DFT results

1. Au2Ag2As3PO8 (Pm): r²SCAN+D3(BJ) density 6.893 g cm⁻³, ⟨dNN⟩ 1.802 angstrom, lattice parameter a 5.423 angstrom, lattice parameter b 2.867 angstrom, cell parameter along the c axis 15.44 angstrom, lattice angle β of the conventional cell 94.61 °
2. Fe3MnY2Ge4 (C222): PBEsol density 7.322 g cm⁻³, ⟨dNN⟩ 2.473 angstrom, lattice parameter a 5.511 angstrom, lattice parameter b 10.36 angstrom, cell parameter along the c axis 5.487 angstrom, avg. distance from Mn to its 4 NNs 2.363 angstrom
3. ordered MnAl0.25Ga0.75Ge (I4mm): r2SCAN density 6.855 g cm⁻³, ⟨dNN⟩ 2.510 angstrom, lattice parameter a 5.525 angstrom, cell parameter along the c axis 11.85 angstrom, avg. distance from Ga to its 9 NNs 2.675 angstrom, avg. distance from Al to its 9 NNs 2.672 angstrom
4. Ta2NbMo9 (Immm): r2SCAN density 11.32 g cm⁻³, ⟨dNN⟩ 2.752 angstrom, lattice parameter a 4.500 angstrom, lattice parameter b 6.368 angstrom, cell parameter along the c axis 13.50 angstrom, avg. distance from Nb to its 8 NNs 2.753 angstrom
5. ordered Zn0.5Cd0.5SbTe2Cl (C2/m): HSE06 density 5.359 g cm⁻³, ⟨dNN⟩ 2.757 angstrom, lattice parameter a 14.75 angstrom, lattice parameter b 4.123 angstrom, cell parameter along the c axis 10.23 angstrom, lattice angle β of the conventional cell 92.56 °
6. FePdCo3 (Cmcm): PBEsol density 9.730 g cm⁻³, ⟨dNN⟩ 2.455 angstrom, lattice parameter a 2.567 angstrom, lattice parameter b 22.09 angstrom, cell parameter along the c axis 4.083 angstrom, avg. distance from Fe to its 10 NNs 2.525 angstrom
7. WMoCu2O7 (P-1): r2SCAN density 6.443 g cm⁻³, ⟨dNN⟩ 1.821 angstrom, lattice parameter a 6.055 angstrom, lattice parameter b 7.090 angstrom, cell parameter along the c axis 7.210 angstrom, avg. distance from Mo to its 4 NNs 1.866 angstrom
8. ordered Tl2CSe2.5S0.5 (P1): r2SCAN density 6.328 g cm⁻³, ⟨dNN⟩ 2.276 angstrom, lattice parameter a 6.593 angstrom, lattice parameter b 6.611 angstrom, cell parameter along the c axis 9.286 angstrom, average distance between each S atom and its closest neighbour 1.686 angstrom
9. ordered Cs1.5Rb0.5PdH2 (Amm2): HSE06 density 4.312 g cm⁻³, ⟨dNN⟩ 2.275 angstrom, lattice parameter a 6.358 angstrom, lattice parameter b 6.362 angstrom, cell parameter along the c axis 13.35 angstrom, avg. distance from Cs to its 5 NNs 3.177 angstrom
10. Mg2La2BiSbO (Cmcm): r2SCAN density 6.658 g cm⁻³, ⟨dNN⟩ 2.619 angstrom, lattice parameter a 6.413 angstrom, lattice parameter b 16.32 angstrom, cell parameter along the c axis 6.414 angstrom, avg. distance from Sb to its 9 NNs 3.194 angstrom
11. Nb2Ta3Te4 (Cm): PBEsol density 10.83 g cm⁻³, ⟨dNN⟩ 2.778 angstrom, lattice parameter a 14.41 angstrom, lattice parameter b 3.642 angstrom, cell parameter along the c axis 10.20 angstrom, lattice angle β of the conventional cell 134.8 °
12. AlWMoTa (I4/mmm): r2SCAN density 12.49 g cm⁻³, ⟨dNN⟩ 2.746 angstrom, lattice parameter a 4.653 angstrom, cell parameter along the c axis 11.98 angstrom, avg. distance from Ta to its 14 NNs 2.944 angstrom, avg. distance from Mo to its 14 NNs 2.956 angstrom
13. Al6S2OSe6 (Imm2): HSE06 density 3.284 g cm⁻³, ⟨dNN⟩ 2.178 angstrom, lattice parameter a 11.22 angstrom, lattice parameter b 11.46 angstrom, cell parameter along the c axis 5.626 angstrom, avg. distance from S to its 2 NNs 2.181 angstrom
14. Ir2Co3Y (P6/mmm): PBEsol density 12.22 g cm⁻³, ⟨dNN⟩ 2.562 angstrom, lattice parameter a 4.988 angstrom, cell parameter along the c axis 4.100 angstrom, avg. distance from Co to its 6 NNs 2.498 angstrom, avg. distance from Ir to its 6 NNs 2.505 angstrom
15. Mg3CdSc6Ag2 (I4mm): r2SCAN density 4.264 g cm⁻³, ⟨dNN⟩ 3.003 angstrom, lattice parameter a 4.938 angstrom, cell parameter along the c axis 21.43 angstrom, avg. distance from Mg to its 14 NNs 3.275 angstrom, avg. distance from Cd to its 14 NNs 3.274 angstrom
16. Ag3CuBr2Cl6 (Cm): r²SCAN+D3(BJ) density 4.363 g cm⁻³, lattice parameter a 13.32 angstrom, lattice parameter b 7.125 angstrom, cell parameter along the c axis 7.154 angstrom, lattice angle β of the conventional cell 121.6 °
17. ordered Hg0.2Zn0.3Cd0.5S0.4Se0.6 (Cm): r2SCAN density 5.697 g cm⁻³, ⟨dNN⟩ 2.498 angstrom, lattice parameter a 34.14 angstrom, lattice parameter b 4.156 angstrom, cell parameter along the c axis 7.251 angstrom, lattice angle β of the conventional cell 93.61 °
18. Fe3Co5Pt (Imm2): PBEsol density 10.75 g cm⁻³, ⟨dNN⟩ 2.453 angstrom, lattice parameter a 3.528 angstrom, lattice parameter b 7.583 angstrom, cell parameter along the c axis 7.593 angstrom, avg. distance from Co to its 12 NNs 2.510 angstrom
19. ordered NiTe0.25S0.25Se1.5 (Cm): r²SCAN+D3(BJ) density 6.628 g cm⁻³, ⟨dNN⟩ 2.354 angstrom, lattice parameter a 9.955 angstrom, lattice parameter b 7.108 angstrom, cell parameter along the c axis 7.895 angstrom, lattice angle β of the conventional cell 128.8 °
20. Ga3AgPtPd3La2 (Cm): PBEsol density 9.569 g cm⁻³, ⟨dNN⟩ 2.657 angstrom, lattice angle β of the conventional cell 109.7 °, avg. distance from Pd to its 4 NNs 2.579 angstrom, avg. distance from Pt to its 4 NNs 2.582 angstrom
21. Fe6GeGa (P-6m2): PBEsol density 8.614 g cm⁻³, ⟨dNN⟩ 2.474 angstrom, lattice parameter a 5.076 angstrom, cell parameter along the c axis 4.125 angstrom, avg. distance from Fe to its 12 NNs 2.529 angstrom
22. A15 SnTa3: r2SCAN density 14.76 g cm⁻³, ⟨dNN⟩ 2.728 angstrom, lattice parameter a 5.300 angstrom, avg. distance from Ta to its 14 NNs 3.080 angstrom; vs lab value: a = 5.278 Å (X-ray diffraction)
23. CdAgCuSiTe4 (C2): HSE06 density 5.715 g cm⁻³, ⟨dNN⟩ 2.615 angstrom, avg. distance from Cu to its 4 NNs 2.595 angstrom, avg. distance from Ag to its 4 NNs 2.773 angstrom
24. ScPd4ZnIn2 (Immm): r2SCAN density 9.510 g cm⁻³, ⟨dNN⟩ 2.745 angstrom, lattice parameter a 6.446 angstrom, lattice parameter b 6.560 angstrom, cell parameter along the c axis 12.65 angstrom, avg. distance from In to its 8 NNs 2.797 angstrom
25. ordered La2YSb0.5P1.5 (Amm2): r2SCAN density 5.783 g cm⁻³, ⟨dNN⟩ 2.996 angstrom, lattice parameter a 4.200 angstrom, lattice parameter b 11.44 angstrom, cell parameter along the c axis 11.33 angstrom, avg. distance from Sb to its 9 NNs 3.287 angstrom
26. ordered Zn0.5Hg0.5GePAs (P1): PBEsol density 5.789 g cm⁻³, ⟨dNN⟩ 2.391 angstrom, lattice parameter a 5.681 angstrom, lattice parameter b 5.684 angstrom, cell parameter along the c axis 6.809 angstrom, avg. distance from Zn to its 4 NNs 2.413 angstrom
27. ordered V6MoSi0.5Ge0.5 (Fm-3): r2SCAN density 6.920 g cm⁻³, ⟨dNN⟩ 2.454 angstrom, lattice parameter a 9.538 angstrom, avg. distance from Si to its 12 NNs 2.647 angstrom, avg. distance from Ge to its 12 NNs 2.686 angstrom
28. SnInPd3Ni3 (Pm): r2SCAN density 10.48 g cm⁻³, ⟨dNN⟩ 2.648 angstrom, lattice parameter a 5.490 angstrom, lattice parameter b 4.393 angstrom, cell parameter along the c axis 5.513 angstrom, lattice angle β of the conventional cell 119.7 °
29. ordered Cd0.75Mg0.125Zn0.125S0.75Se0.25 (Fmm2): HSE06 density 4.590 g cm⁻³, ⟨dNN⟩ 2.504 angstrom, lattice parameter a 8.288 angstrom, lattice parameter b 8.288 angstrom, cell parameter along the c axis 23.48 angstrom, avg. distance from Zn to its 4 NNs 2.383 angstrom
30. TaVCo10Cu4 (Cmmm): r2SCAN (remark: doubtful) density 9.659 g cm⁻³, ⟨dNN⟩ 2.492 angstrom, lattice parameter a 5.030 angstrom, lattice parameter b 14.62 angstrom, cell parameter along the c axis 5.028 angstrom, avg. distance from V to its 12 NNs 2.531 angstrom
31. Al2In2BAs4P (Cm): HSE06 density 4.692 g cm⁻³, ⟨dNN⟩ 2.332 angstrom, lattice parameter a 13.04 angstrom, lattice parameter b 3.927 angstrom, cell parameter along the c axis 9.811 angstrom, lattice angle β of the conventional cell 118.3 °
32. NiCdRbCsF6 (F-43m): HSE06 (remark: not the ground state) density 5.237 g cm⁻³, ⟨dNN⟩ 2.268 angstrom, lattice parameter a 8.611 angstrom, avg. distance from Rb to its 12 NNs 3.046 angstrom, avg. distance from Cs to its 12 NNs 3.046 angstrom